Calculated properties

- YNi4Zn (P6222): r2SCAN mean atomic volume 13.7 Å^3/atom
- MgZnBeTe3 (P31), pH: 7: a Pourbaix diagram (r²SCAN+rVV10, with tabulated energies of ions and oxides) energy above the Pourbaix hull at pH = 7 and E = 1.23 V 3.78 eV/atom, fraction of non-O, non-H atoms dissolved or released as gas at pH 7 and 1.23 V 57 %, volume ratio of oxygen-containing solid products to the parent phase at pH 7 and 1.23 V 0.4
- EuIn<sub>15</sub>Te<sub>7</sub>Se<sub>16</sub>I (P1): r²SCAN+rVV10 ΔE<sub>f</sub> -0.64 eV/atom
- Zr<sub>2</sub>AlC MAX phase: PBEsol computed band-gap energy 0.00 eV
- LiZn<sub>4</sub>AuSi<sub>4</sub>F<sub>30</sub> (P1): r²SCAN+rVV10 mean atomic volume 10.9 Å^3/atom
- yttrium monoaluminate (YAlO<sub>3</sub>) (Pbcm): r2SCAN mean atomic volume 10.1 Å^3/atom [experiment: YAlO3 (P63/mmc): volume 12.34 Å³/atom (diffraction)]
- sodium tantalum niobium carbide (Na<sub>2</sub>Ta<sub>7</sub>Nb<sub>2</sub>C<sub>9</sub>) (I4/mmm): revTPSS ΔE<sub>f</sub> -0.56 eV/atom
- ThCu<sub>4</sub>Cd intermetallic (F-43m): r2SCAN magnetic moment 0.00 Bohr magnetons per atom
- SmBO3 (Pnma): HSE06 ρ<sub>calc</sub> 6.14 g cm⁻³, E<sub>hull</sub> (compound itself excluded from the hull) 41 meV atom⁻¹
- B2O3 (Pc): r2SCAN mean atomic volume 13.5 Å^3/atom [experiment: B2O3 (P3121): volume 9.05 Å³/atom (diffraction)]
- rubidium tantalate (RbTaO<sub>3</sub>) (P6<sub>3</sub>/mmc): r2SCAN mean atomic volume 14.8 Å^3/atom [experiment: RbTaO3 (C2/m): volume 16.53 Å³/atom (diffraction)]
- magnesium orthovanadate (Mg<sub>3</sub>V<sub>2</sub>O<sub>8</sub>) (Cmce): r²SCAN+rVV10 bulk modulus B 123 GPa
- cesium zirconium selenide (CsZr<sub>9</sub>Se<sub>12</sub>) (P-62m), treated as non-magnetic: r2SCAN mean atomic volume 25.9 Å^3/atom
- NaCa7Cu6O12Cl4 (Amm2): r²SCAN+rVV10 magnetic moment 0.00 Bohr magnetons per atom
- Hf3TiO2(AsO4)4 (Cm): HSE06 computed band-gap energy 5.08 eV
- Zr<sub>3</sub>Ge<sub>2</sub>O<sub>10</sub> (I4<sub>1</sub>/a): HSE06 computed minimum direct energy gap 5.98 eV
- PdPt<sub>3</sub>Hg<sub>4</sub> intermetallic (P4/mmm): PBEsol bulk modulus B 171 GPa
- α-Ga<sub>4</sub>GeO<sub>8</sub>: HSE06 computed minimum direct energy gap 4.27 eV
- ordered AlAs<sub>0.5</sub>P<sub>0.5</sub> (I-42d): r²SCAN+rVV10 ΔE<sub>f</sub> -0.67 eV/atom
- carborundum (SiC) (Pbca), ion: Cu, by: interstitial, directions: 1: r²SCAN (on a learned potential's structures, which DFT didn't relax again where its forces were small, with any size correction from that potential's own relaxations) interstitial Cu migration barrier along the lowest-energy path 1.41 eV
- CsTa8Te12 (P-1): r²SCAN+rVV10 shear modulus μ 12 GPa, Young modulus 31 GPa
- scheelite-type lutetium orthoarsenate: r2SCAN ΔE<sub>f</sub> -2.57 eV/atom
- Y<sub>2</sub>Ti<sub>3</sub>O<sub>7</sub>S<sub>2</sub> (Cmc2<sub>1</sub>): r2SCAN magnetic moment 0.00 Bohr magnetons per atom
- Ti5Au4 (C2/m): r2SCAN (remark: the magnetic order is undecided) magnetic moment 0.00 Bohr magnetons per atom